Simulation summary

Compound & Space group & System & Functional & Remark & Result & lab value \\
\hline
Pt2Ga3Sn & R3m & - & PBE & - & V/N 19.6 Å^3/atom & - \\
ordered Hf0.25Ti0.75O2 & P2/m, monoclinic & -1.5% isotropic strain within the (001) plane & PBEsol & - & reciprocal of the direction-averaged inverse hole effective mass 2.995 m_e; total energy per atom referenced to zero strain 4.929 meV per atom; average in-plane stress (tensile positive) -4.636 GPa & - \\
CoPdNi2 & Pmm2, orthorhombic & (010) biaxial strain, ε_∥ = +2.4%, ε_⊥ = 0 & PBEsol & - & magnetic moment 0.88 μB per atom & - \\
In2GaAl3P6 & Cm & +1% uniaxial strain along [010] & PBEsol & - & longest Ga–neighbour distance in the first coordination sphere 2.405 Å; average lateral strain -0.267 % & - \\
InSe & - & sheet, -0.75% biaxial strain in its plane & MS2 & - & calculated direct band gap 2.249 eV & - \\
Ba2ZrPbO6 & P4/mmm & - & SevenNet-l3i5 (machine-learned potential) & - & C44 67.66 GPa & - \\
ScCuOSe & Pmm2 & - & PBE0 & doubtful: the step to a band edge, which was taken from another method's bands, may not hold here & calculated VBM–CBM gap 1.84 eV & - \\
CaBrCl & P2/m, monoclinic & +2.4% isotropic strain within the (001) plane & PBEsol & - & a-axis lattice constant 6.683 Å; length of lattice vector b 4.324 Å; lattice constant c 6.299 Å; ρ_calc 2.844 g/cm³; avg. NN distance r_NN 2.780 Å; shortest Br–neighbor distance in the first coordination shell 2.876 Å & - \\
HfNb3O8 & Immm, orthorhombic & -1% isotropic strain within the (001) plane & MACE-MPA-0 (machine-learned potential) & - & V/N 12.2 Å^3/atom & - \\
3R-WS2 & R3m & +1% biaxial strain in the (10-10) plane & GFN1-xTB (tight binding) & without LO-TO splitting & highest-frequency Γ mode without LO–TO splitting 442 cm-1 & unstrained WS2 (P63/mmc): highest zone-centre phonon = 438.3 cm⁻¹ (powder, 300 K, infrared reflectance) \\
MnCdO4 & Imma, orthorhombic & under 9 GPa pressure & PBEsol & - & magnetic moment 0.49 μB per atom & - \\
half-Heusler TiPtGe & F-43m & +1.6% uniaxial strain along [001] & PBE & - & total energy per atom referenced to zero strain 1.435 meV per atom; σ_uniaxial (tensile > 0) 1.651 GPa & - \\
In5YN6 & P31m, trigonal & - & SCAN & doubtful & reciprocal of the direction-averaged inverse hole effective mass 0.379 m_e & - \\
SrZrIn3Sn3 & P4mm & - & SevenNet-0 (machine-learned potential) & - & frequency of the lowest Γ-point optical mode (negative values denote imaginary frequencies) -35.46 cm-1 & - \\
Al3NPAs & P3m1, trigonal & +1% isotropic strain within the (0001) plane & r2SCAN & - & total energy per atom referenced to zero strain 2.195 meV per atom; average in-plane stress (tensile positive) 1.982 GPa & - \\
FeBiSb & P21/c & - & PBE & - & magnetic moment 0.38 μB per atom & - \\